DFT results

orthorhombic NiCu$_3$ (space group No. 47), (001) in-plane biaxial strain of -2.4%
functional: PBE
lattice constant a: 2.489 Å
length of lattice vector b: 3.491 Å
cell parameter along the c axis: 5.237 Å
theoretical density: 9.098 g/cc
⟨d$_{NN}$⟩: 2.489 Å
d$_{min}$(Cu–first shell): 2.489 Å

monoclinic FeCo$_2$Pt (space group No. 8), -0.75% [001] uniaxial strain
functional: PBE
lattice constant a: 8.965 Å
length of lattice vector b: 5.291 Å
cell parameter along the c axis: 6.308 Å
theoretical density: 12.28 g/cc
⟨d$_{NN}$⟩: 2.526 Å
d$_{min}$(Co–first shell): 2.483 Å

orthorhombic TmFeGa$_4$ (space group No. 63)
functional: PBE
lattice constant a: 4.073 Å
length of lattice vector b: 15.46 Å
cell parameter along the c axis: 6.520 Å

rhombohedral ZnSnO$_3$ (space group No. 160)
functional: rev-vdW-DF2
lattice constant a: 3.415 Å
cell parameter along the c axis: 17.96 Å
theoretical density: 6.375 g/cc
⟨d$_{NN}$⟩: 2.050 Å
d$_{min}$(O–first shell): 2.021 Å
maximum distance from O to its first-shell neighbors: 2.256 Å

monoclinic TaW$_3$GeSi$_7$ (space group No. 8), +3% [010] uniaxial strain
functional: r2SCAN
lattice constant a: 8.527 Å
length of lattice vector b: 3.330 Å
cell parameter along the c axis: 12.46 Å
theoretical density: 9.847 g/cc
⟨d$_{NN}$⟩: 2.613 Å
d$_{min}$(Si–first shell): 2.589 Å

monoclinic ordered In$_{0.5}$Ga$_{0.5}$N (space group No. 8), -1% [010] uniaxial strain
functional: PBEsol
lattice constant a: 22.69 Å
length of lattice vector b: 3.316 Å
cell parameter along the c axis: 5.853 Å
theoretical density: 6.637 g/cc
⟨d$_{NN}$⟩: 2.000 Å
d$_{min}$(N–first shell): 1.916 Å

Ti3NiSi4 (space group Pm), +2.25% biaxial strain in the (001) plane
functional: PBEsol
lattice constant a: 5.051 Å
length of lattice vector b: 3.958 Å
cell parameter along the c axis: 5.728 Å
theoretical density: 4.720 g/cc
⟨d$_{NN}$⟩: 2.451 Å
d$_{min}$(Ni–first shell): 2.303 Å

TlSnCrF7 (space group Cmcm)
functional: PBE+U
lattice constant a: 6.587 Å
length of lattice vector b: 11.69 Å
cell parameter along the c axis: 8.236 Å

trigonal SnPtS$_2$Se$_2$ (space group No. 156)
functional: PBE+D3(BJ)
lattice constant a: 3.696 Å
cell parameter along the c axis: 22.19 Å
theoretical density: 6.777 g/cc
⟨d$_{NN}$⟩: 2.541 Å

orthorhombic BaPbTi$_2$O$_6$ (space group No. 38), +0.8% [001] uniaxial strain
functional: PBEsol
lattice constant a: 7.829 Å
length of lattice vector b: 5.638 Å
cell parameter along the c axis: 5.737 Å
theoretical density: 7.033 g/cc
⟨d$_{NN}$⟩: 2.026 Å
d$_{min}$(Ba–first shell): 2.767 Å

orthorhombic FeCo$_3$ (space group No. 65), (001) in-plane biaxial strain of +2.4%
functional: PBEsol
lattice constant a: 5.057 Å
length of lattice vector b: 7.118 Å
cell parameter along the c axis: 2.439 Å
theoretical density: 8.800 g/cc
⟨d$_{NN}$⟩: 2.439 Å
d$_{min}$(Co–first shell): 2.439 Å

rhombohedral Sc$_2$O$_3$ (space group No. 167), -1% [1$\bar{1}$00] uniaxial strain
functional: PBEsol
lattice constant a: 5.278 Å
cell parameter along the c axis: 14.17 Å
theoretical density: 3.993 g/cc
⟨d$_{NN}$⟩: 2.050 Å
d$_{min}$(Sc–first shell): 2.050 Å
maximum distance from Sc to its first-shell neighbors: 2.187 Å
observed: unstrained Sc2O3 (body-centred cubic, Ia-3): density 3.864 g/cm³

hexagonal W3ReSe8 (space group P-6m2, hexagonal)
functional: PBE+D3(BJ)
lattice constant a: 3.275 Å
cell parameter along the c axis: 25.46 Å
theoretical density: 9.613 g/cc
⟨d$_{NN}$⟩: 2.531 Å
d$_{min}$(Se–first shell): 2.522 Å
maximum distance from Se to its first-shell neighbors: 2.535 Å

tetragonal KLaTi$_2$O$_6$ (space group No. 123), (001) in-plane biaxial strain of -2%
functional: LDA
lattice constant a: 3.842 Å
cell parameter along the c axis: 7.592 Å
theoretical density: 5.481 g/cc
⟨d$_{NN}$⟩: 2.048 Å
d$_{min}$(La–first shell): 2.592 Å
maximum distance from La to its first-shell neighbors: 2.768 Å

tetragonal PdCoGaAl (space group No. 99), at 4 GPa
functional: PBEsol
lattice constant a: 2.858 Å
cell parameter along the c axis: 6.130 Å
theoretical density: 8.688 g/cc
⟨d$_{NN}$⟩: 2.489 Å
d$_{min}$(Ga–first shell): 2.446 Å
maximum distance from Ga to its first-shell neighbors: 2.858 Å

NaCaVO4 (space group Cmcm)
functional: PBE+U
lattice constant a: 5.973 Å
length of lattice vector b: 9.414 Å
cell parameter along the c axis: 7.195 Å
observed: a = 5.86, b = 9.255, c = 7.124 Å (diffraction, on the paper's own axes)

monoclinic Na$_6$Sn$_2$S$_7$ (space group No. 15)
functional: PBE
lattice constant a: 9.576 Å
length of lattice vector b: 10.84 Å
cell parameter along the c axis: 15.38 Å
theoretical density: 2.582 g/cc
⟨d$_{NN}$⟩: 2.593 Å
β (conventional cell): 105.0 deg
observed: a = 9.395, b = 10.719, c = 15.671 Å (structure determination, on the paper's own axes)

tetragonal Ba$_2$FeNbO$_6$ (space group No. 123), ferromagnetic
functional: PBE
lattice constant a: 4.030 Å
cell parameter along the c axis: 8.418 Å
theoretical density: 6.308 g/cc
⟨d$_{NN}$⟩: 2.157 Å

orthorhombic GeHf$_2$O$_6$ (space group No. 21)
functional: PBE
lattice constant a: 6.074 Å
length of lattice vector b: 10.19 Å
cell parameter along the c axis: 6.570 Å
theoretical density: 4.292 g/cc

trigonal LaNdO$_3$ (space group No. 156), (0001) in-plane biaxial strain of +1%
functional: PBE
lattice constant a: 3.911 Å
cell parameter along the c axis: 6.085 Å
theoretical density: 6.821 g/cc
⟨d$_{NN}$⟩: 2.406 Å
d$_{min}$(O–first shell): 2.325 Å
maximum distance from O to its first-shell neighbors: 2.762 Å

berndtite (SnS$_2$) (space group No. 164), (0001) in-plane biaxial strain of -0.5%
functional: PBE+D3(BJ)
lattice constant a: 3.652 Å
cell parameter along the c axis: 5.804 Å
theoretical density: 4.529 g/cc
⟨d$_{NN}$⟩: 2.579 Å
d$_{min}$(Sn–first shell): 2.579 Å
maximum distance from Sn to its first-shell neighbors: 2.579 Å
observed: unstrained SnS2 (P-3m1): density 4.5 g/cm³ (288 to 298 K); unstrained SnS2 (hexagonal, P-3m1): a = 3.652, c = 5.902 Å (single crystal, halogen-free vapor transport, 5% excess sulfur, X-ray diffraction)

orthorhombic MnSnBi (space group No. 69), (010) in-plane biaxial strain of -0.75%
functional: PBE
lattice constant a: 5.577 Å
length of lattice vector b: 9.858 Å
cell parameter along the c axis: 9.803 Å
theoretical density: 9.432 g/cc
⟨d$_{NN}$⟩: 2.896 Å
d$_{min}$(Mn–first shell): 2.788 Å

ZnSnN2 (space group R3m)
functional: PBE
lattice constant a: 3.423 Å
cell parameter along the c axis: 16.62 Å
theoretical density: 6.265 g/cc
⟨d$_{NN}$⟩: 2.064 Å

Na2MnGe2O6 (space group Fdd2)
functional: PBE+U
lattice constant a: 7.494 Å
length of lattice vector b: 22.22 Å
cell parameter along the c axis: 8.000 Å